MoZrSe₃Te in P3m1 by r2SCAN+rVV10 → V/N 24.2 A^3/atom
Au₂AgTeSe₃I in Cm, [001] axis strained uniaxially by +1.5% by r2SCAN+SOC → V/N 29.3 A^3/atom
GeS2 in P42/nmc by r2SCAN+rVV10 → V/N 22.2 A^3/atom [expt.: GeS2 (I-42d): volume 22.88 Å³/atom (diffraction)]
La₄Se₃SAt₄ in Cm by PET-MAD-S 1.6+D3(BJ) (machine-learned potential) → V/N 38.0 A^3/atom
InY₂CaS in P4/mmm by HSE06 → V/N 28.0 A^3/atom
LiCsI₂ in Immm by vdW-DF → V/N 43.7 A^3/atom
Ta₂Ba₂Se₂OF₂ in I4/mmm by PBEsol → V/N 18.9 A^3/atom
Ga₂SeTe₂ in Imm2, +2% equibiaxial strain in (001) by LDA → V/N 28.2 A^3/atom